Crystal  Symmetry  Case  Functional  Remark  Volume [A^3/atom]  lab value
stannite Cu2HgGeS4  -  +0.5% biaxial strain parallel to (110)  DFT-r2SCAN  -  20.0  unstrained Cu2HgGeS4 (I-42m): volume = 19.84 Å³/atom (diffraction)
Hg3As2I2  C2/m  -  r²SCAN+D3(BJ)+SOC  -  31.0  -
L12 Pt3Ag  Pm-3m  uniaxial [001] strain of -0.8%  DFT-PBEsol  -  15.3  unstrained Pt3Ag (Pm-3m): volume = 14.83 Å³/atom (diffraction)
Nb3Al5  Cmmm  -  DFT-r2SCAN  -  16.3  -
stannite Ag2ZnSiS4  -  -  MACE-MPA-0 (machine-learned potential)  -  21.5  -
Hf2GeSb3  P-4m2  -  PET-OMat-S (machine-learned potential)  -  22.6  -
AuInAg2  P4/mmm  -  DFT-HSE06  -  19.0  -
PtPdNi2Si2  P4mm  uniaxial [001] strain of -0.8%  OFR2  -  12.5  -
Hf3TaIn8  I4/mmm  -  HSE03  -  23.0  -
TiN2O6F2  P-3  -  r²SCAN+D3(BJ)  -  11.0  -
BaCaZnAs2  Cmc21  -  DFT-PBEsol  -  25.8  -
WP2  Cmc21  -2% biaxial strain in the (001) plane  DFT-HSE06  -  14.2  unstrained WP2 (Cmc21): volume = 14.64 Å³/atom (diffraction)
SrAg2Se2  P-3m1  -  PET-OMAD-S (machine-learned potential)  -  23.7  -
tantalum diselenide  R-3m  uniaxial [11-20] strain of -1.5%  r²SCAN+D3(BJ)  -  22.2  unstrained TaSe2 (P63/mmc): volume = 21.58 Å³/atom (diffraction)
Y3ScHf4Ag4  Cm  -  PET-MAD-S 1.6 (machine-learned potential)  -  22.6  -
Cs3H2F  Immm  -  r²SCAN+SOC  -  30.2  -
lutetium stannate  Fd-3m  -  DFT-PBEsol  -  12.4  -
Cs3RbBr4  Cmmm  -  DFT-PBEsol  -  45.0  -
KAu2PSe4  I222  -  DFT-r2SCAN  -  28.5  -
LaAuAl3  I4mm  -  DFT-r2SCAN  -  20.8  -
GaAl2P3  Imm2  under 2 GPa  DFT-r2SCAN  -  20.0  -
Ti4TaCo3  P4/mmm  uniaxial [110] strain of +0.8%  r²SCAN+rVV10  -  13.9  -
KVCl3  P63/mmc  -  DFT-r2SCAN  not the ground state  25.5  -
SnPb3S3Se  Pmmm  -  PET-OMat-S (machine-learned potential)  -  27.3  -